Heusler MnCo₂Ge, +0.8% [111] uniaxial strain by HSE06 → near-Fermi-level density of states (DOS, window half-width ≈ 0.2 eV) 0.498 states/eV per atom, spin polarisation near the Fermi level -34.13 %, highest spin magnetic moment among all atomic sites 3.675 Bohr magnetons, energy relative to the unstrained structure 0.563 meV per atom, uniaxial tensile stress (negative in compression) 1.635 GPa; vs experiment: unstrained MnCo2Ge (Fm-3m): ordered moment 3.25 μB (for Mn, XMCD)
La-Y-Cd compound La₂YCd (P4/mmm, #123) by r2SCAN+SOC (remark: doubtful) → near-Fermi-level density of states (DOS, window half-width ≈ 0.2 eV) 1.322 states/eV per atom
Zr-V-Ir compound ZrVIr (Imma, #74) by HSE06 → near-Fermi-level density of states (DOS, window half-width ≈ 0.2 eV) 0.505 states/eV per atom
Mg-Au-Zn compound MgAuZn₂ (I4̄m2, #119) by LDA → near-Fermi-level density of states (DOS, window half-width ≈ 0.2 eV) 0.235 states/eV per atom, average electron speed at the Fermi level 10.77 10⁵ m/s